Computed values

We ran r2SCAN on tetragonal BaCd2Sn2 in I4/mmm, no. 139 and found that its volume per atom is 30 Å3/atom.

When orthorhombic Cs2Mn3S4 in Ibam, no. 72 is calculated with r2SCAN+rVV10, the magnetic moment per atom is 0.0 μ_B/atom.

When tetragonal NiV2O6 in P42/mnm, no. 136 is calculated with r2SCAN+U, the computed band gap is 0.8 eV.

When tetragonal LaPd2O4 in I41/a, no. 88 is calculated with PBE, the magnetic moment per atom is 0.1 μ_B/atom.

When monoclinic Sb2TeSe2 in Pm, no. 6 is calculated with HSE06, on r2SCAN+rVV10's cells, the HSE06 bandgap pressure coefficient dE_g/dP is -76.9 meV per GPa.

We ran rev-vdW-DF2 on K2PtBr4 in P4/mmm and found that its E_form is -1.1 eV/atom. In the lab, it shows a formation enthalpy of -915 kJ/mol (298 K).

When SrCuF5 in C2/c is calculated with a study of an altermagnet's splitting in HSE06 (with r2SCAN's k-mesh correction) (remark: from a coarse k-mesh), the average altermagnetic splitting ⟨ΔE⟩ from HSE06 is 0.022 eV.

We ran HSE06 on rhombohedral SrHgHf2O6 in R32, no. 155 and found that its computed band gap is 3.2 eV.

We ran r2SCAN on SiO2 in P4122 and found that its computed band gap is 6.3 eV. As measured, SiO2 (P3221) has an optical gap of 9.65 eV (low-loss EELS onset).

We ran r2SCAN on zircon-type YPO4 and found that its density is 4.25 g/cm3, its energy relative to competing phases is -193 meV per atom and its cohesive energy is 6.45 eV/atom. Experimentally, it has a density of 4.307 g/cm³ (xenotime, 298 K).

When hexagonal CsHgBO3 in P-6, no. 174 is calculated with r2SCAN+rVV10, the volume per atom is 19 Å3/atom.

We ran r2SCAN on tetragonal HgCl in I4/mmm, no. 139 and found that its density is 6.94 g/cm3, its energy relative to competing phases is -85 meV per atom and its cohesive energy is 1.59 eV/atom. Measurements on HgCl (I4/mmm) find a density of 7.15 g/cm³ (298 K) and a cohesive energy of 631.21 kJ/mol for Hg2Cl2 (enthalpy of atomisation at 298 K).